Within DFT (r2SCAN), Li2AuPS4 in I-4 is found to have an average volume per atom of 20.1 Å³/atom.

Within r2SCAN+rVV10, GeP2 in I-42m is found to have an average volume per atom of 22.3 Å³/atom.

RbSnBr3 in R3c was studied in r2SCAN+rVV10, where its average volume per atom equals 36.8 Å³/atom.

Within DFT-PBEsol, Ir3Be2Si in P-3m1 is found to have an average volume per atom of 11.4 Å³/atom.

LiF in P6_3/mmc was studied in DFT (r2SCAN), where its average volume per atom equals 8.0 Å³/atom. Measurements on LiF (Fm-3m) find a volume of 8.17 Å³/atom (diffraction).

Within r2SCAN+rVV10, BiBTeO5 in P1 is found to have an average volume per atom of 14.1 Å³/atom.

ordered Na0.25Li0.75H in Cmmm was studied in r2SCANh, where its average volume per atom equals 9.5 Å³/atom.

Within r2SCAN+rVV10, CsPdBr3 in C2/m is found to have an average volume per atom of 37.0 Å³/atom.